Simulation summary

Crystal  Symmetry  Case  expt.  Functional  Remark  Result
2H-tungsten(IV) selenide  -  -  band gap 1.2 eV (n-type)  r²SCAN+rVV10  -  calculated width of the largest electronic gap close to E_F 0.964 eV; calculated energy gap between occupied and unoccupied states 0.964 eV
ordered Sn0.25Si0.75C  P-43m  aluminum on the tin site, 1 in 8  -  revPBE+D3(BJ)  -  maximum site-projected spin moment 0.034 μ_B
silicon(IV) oxide  C2  -  -  PBE  -  lattice parameter a 7.698 Å; b-axis lattice constant 12.11 Å; cell parameter along the c axis 4.981 Å
B20 PtAl  P213  (001) surface, 9.7 Å film  -  r2SCAN  -  WF 4.5 eV
ordered Mg0.5Zn0.5O  P3m1  -  Mg0.5Zn0.5O (alloy, P63mc): band gap 4.5 eV (film)  HSE06@PBE  -  calculated minimum direct energy gap 3.585 eV
boron nitride  -  carbon on the nitrogen site in a sheet, 1 in 16  -  PBEsol  -  lattice parameter a 2.517 Å; height difference Δz between the highest and lowest atoms 0.000 Å; avg. dopant–NN distance (3 neighbors) 1.510 Å; areal strain based on area per atom 0.971 %
R-diniobium pentoxide  C2/m  (100) face, 19.4 Å film  -  PBE  -  surface energy σ 0.6 J m⁻²
calcite CaCO3  R-3c  Cl substituting for O, 1 in 24  -  HSE06@PBE  -  calculated energy gap between occupied and unoccupied states 2.998 eV; total spin magnetic moment of the cell 1 μ_B; maximum site-projected spin moment 0.242 μ_B
MgPbO2  P4mm  sheet, 2 layers  -  MACE-MPA-0+D3(BJ) (machine-learned potential)  -  energy of cleavage 0.4 J m⁻²
tellurium  -  (0001)-oriented slab, about 8 Å thick, with Se for the outermost Te  -  PBEsol  -  calculated energy band gap 0.0 eV
K2SbNbO6  P4/mmm  hafnium on the niobium site, 1 in 4  -  PW91  -  calculated width of the largest electronic gap close to E_F 0.411 eV; calculated energy gap between occupied and unoccupied states 0.000 eV
BiTaS4  Cm  freestanding sheet, 2 layers  -  PBE  doubtful: the cells may differ in a second way, such as a distortion that only some of them made, so their differences needn't come from the stated change  WF 6.2 eV
ordered Ga0.2Al0.8N  C2/m  neutral nitrogen interstitial, 30-atom cell  -  PBE0  -  calculated width of the largest electronic gap close to E_F 2.888 eV; calculated energy gap between occupied and unoccupied states 2.007 eV; total spin magnetic moment of the cell 0.996 μ_B; maximum site-projected spin moment 0.247 μ_B
Ca3SnTe4  Pm-3m  -  -  PBEsol  -  transverse sound velocity v_t of the polycrystalline aggregate 2.203 km/s; θ_D from elastic constants 230.8 K
barium zirconium oxide  I4/mcm  (100) face, 11.9 Å film  bulk BaZrO3 (cubic perovskite, Pm-3m): band gap 4.74 eV (UV-visible transmittance)  r²SCAN+D3(BJ)-ATM  -  calculated energy band gap 4.0 eV
hafnium(IV) oxide  P42/nmc  (100) face, 5.4 Å film  HfO2 (phase not stated): electron affinity 2.7 eV  PW91  -  EA 2.0 eV
MgZn2O3  P3m1  (11-20) face, 9.8 Å film  -  PBE  -  VBM depth below vacuum 5.6 eV
calcium ruthenium trioxide  Pnma  -  volume 11.29 Å³/atom (diffraction)  PBEsol  doubtful  average volume per atom 11 Å3/atom
Al2AsBi  P3m1  (11-20) surface, 8.5 Å film  -  PBEsol  -  mean nearest-neighbour distance 2.516 Å; film thickness measured between the outermost atomic centers 7.550 Å; minimum atomic pair distance r_min 2.429 Å
ordered InP0.5As0.25Sb0.25  Pm  neutral antimony-on-arsenic antisite, 32-atom cell  -  PBE  -  calculated energy gap between occupied and unoccupied states 0.000 eV
TaNbO5  Cm  (010) surface, 9.6 Å film  -  HSE06@PBE  -  VBM depth below vacuum 7.3 eV
CaF2-type platinum dialuminide  -  (110) face, 12.5 Å film  -  PBEsol  -  WF 4.6 eV
Ti2VPt  Fm-3m  neutral vanadium vacancy, 32-atom cell  -  r2SCAN  doubtful  average DOS within approximately ±0.4 eV of the Fermi level 0.767 states/eV per atom; spin polarization P close to the Fermi level -55.47 %; total spin magnetic moment of the cell 6.649 μ_B; maximum site-projected spin moment 2.159 μ_B
Sn3HgSeTe3  Amm2  -  -  PBEsol  -  formation energy -0.3 eV/atom
rock-salt TiN  Fm-3m  (001) surface, 4.2 Å film  -  PBE  -  surface energy σ 1.3 J m⁻²
Ga5P2As3  Imm2  (100) surface, 7.9 Å film  bulk GaAs0.6P0.4 (alloy, F-43m): band gap 1.91 eV (300 K)  r2SCAN  doubtful: the k-points may have missed a band edge, or a crossing of bands  calculated minimum direct energy gap 1.409 eV
ordered Ta0.4Nb0.6N  C2  -  -  PET-OMat-S (machine-learned potential)  without LO-TO splitting  top zone-centre optical mode 588 cm-1
Zr3Se2S4  P-1  freestanding sheet, 2 layers  -  r²SCAN+D3(BJ)  -  energy of cleavage 0.3 J m⁻²
CdBeSeTe  P3m1  bismuth on the selenium site, 1 in 9  -  r2SCAN  doubtful  calculated width of the largest electronic gap close to E_F 0.969 eV
TaMoS2Se2  P3m1  tellurium on the selenium site (next to 3 Mo), 1 in 8  -  PBE+D3(BJ)  doubtful  average DOS within approximately ±0.4 eV of the Fermi level 0.365 states/eV per atom
ordered Si0.625Ge0.375  P-43m  -  -  revPBE  -  average volume per atom 22 Å3/atom
Mo3WS4Se4  R3m  -  -  PBE+D3(BJ)  -  average volume per atom 18 Å3/atom